First-principles data

Ga2In2S3Se (No. 160), ε_biax = +2% in the (0001) plane, all other strains zero by rev-vdW-DF2 -> computed band gap 0.49 eV
InBa2O3Br (No. 129) by evGW0@r2SCAN -> computed band gap 3.43 eV
MnCaF6 (No. 148) by WC -> computed band gap 2.44 eV
Ni3ScB2 (No. 191) by r2SCAN+rVV10 -> computed band gap 0.00 eV
β-cristobalite SiO2 (No. 122), +1% uniaxial deformation along [100] by mBEEF -> computed band gap 6.31 eV [expt.: unstrained SiO2 (phase not stated): band gap = 9.0 eV (indirect)]
MgCaLi2Cl6 (No. 146) by EV93 -> computed band gap 6.33 eV
KIF2 (No. 194), -3% equibiaxial strain in (10-10) by HSE06 -> computed band gap 3.03 eV
Mg5SSeTe3 (No. 160) by RS-DDH+SOC -> computed band gap 2.70 eV
Ga2AlZn3Y6 (No. 71), +1.2% uniaxial deformation along [001] by HSE06 -> computed band gap 0.00 eV
Zn2Cl3Br (No. 25) by r2SCAN+D3(BJ) -> computed band gap 3.62 eV
YNaO2 (No. 194) by LDA -> computed band gap 3.85 eV
Ru by TPSS -> computed band gap 0.00 eV [expt.: band gap = 0 eV (hexagonal, a metal, no gap)]
Mo2CSi (No. 31) by r2SCAN+SOC -> computed band gap 0.00 eV
HgCdS2 (No. 26) by HSE06 -> computed band gap 1.29 eV
GaIn5 (No. 12) by BEEF-vdW -> computed band gap 0.00 eV
TiB (P21/m) by PBEsol -> computed band gap 0.00 eV [expt.: TiB (Pnma): band gap = 0 eV (a metal, no gap)]
ZnAg2SiS4 (No. 121) by HSE06 -> computed band gap 2.35 eV [expt.: ZnAg2SiS4 (Pc): optical gap = 3.28 eV (at an unstated temperature, by diffuse reflectance spectroscopy)]
CsLaIn2I6 (R3) by HSE06 -> computed band gap 2.99 eV
Al3Ga2P3Sb2 (No. 160), using the Ga2Al3P3As2 cell parameters by LDA -> computed band gap 0.00 eV
GaCaAsO (No. 186), using the CaAlAsO cell parameters by MS-PBEl -> computed band gap 1.78 eV
GaInSc2N4 (No. 38), -1.2% uniaxial deformation along [100] by PBE0 -> computed band gap 3.25 eV
TiTaGeSi3 (No. 5) by HISS -> computed band gap 0.00 eV
HgSe (No. 160) by r2SCAN+rVV10 -> computed band gap 0.00 eV [expt.: HgSe (F-43m): band gap = 0.0 eV (zero-gap material)]
AlAgSe2O8 (No. 12) by HSE06 -> computed band gap 3.89 eV